Simulation summary

alpha-elemental tin (space group Fd-3m, No. 227), +1% (110) biaxial strain by DFT-r2SCAN (remark: without LO-TO splitting) => top zone-centre optical mode 186 cm^-1; vs measured: Sn (alpha (diamond cubic), Fd-3m): highest zone-centre phonon 196.7 cm⁻¹ (film, 300 K, Raman mapping)
Gd3ScN (space group Pm-3m, No. 221) by DFT-HSE06 => theoretical energy band gap 0.00 eV
CdSnTeO6 (space group P312, No. 149) by DD-r2SCANH => theoretical minimum vertical band gap 4.923 eV
AlVO4 (aluminium orthovanadate) (space group P2/c, No. 13) by DFT-PBEsol => electron band mass 1.88 mₑ
Rb2AuCl (space group R-3m, No. 166) by RPA@r2SCAN => ΔHf -1.26 eV atom⁻¹
NbV5In2 (space group I4/mmm, No. 139) by DFT-HSE06 => density of states within about 0.4 eV of the Fermi energy 0.512 states/eV per atom, highest phonon frequency at q = 0 for the cell used in the calculation 301.8 cm^-1, ΔH_mix relative to Nb3In (P4/mmm) and V3In (P4/mmm) 48.56 meV per atom
PdCu2Sn2 (space group P-6m2, No. 187) by PET-MAD-S 1.6 (machine-learned potential) => arithmetic mean of the Voigt and Reuss shear moduli 33.28 GPa, polycrystalline Young's modulus (Hill) 90.01 GPa, C11 153.9 GPa, C12 99.87 GPa, C13 47.85 GPa, C33 216.3 GPa
ordered Ga0.75Al0.25P (space group P-4m2, No. 115), -1.5% (001) biaxial strain by DFT-PBEsol => E_strain 4.294 meV per atom, average in-plane stress (tensile positive) -2.167 GPa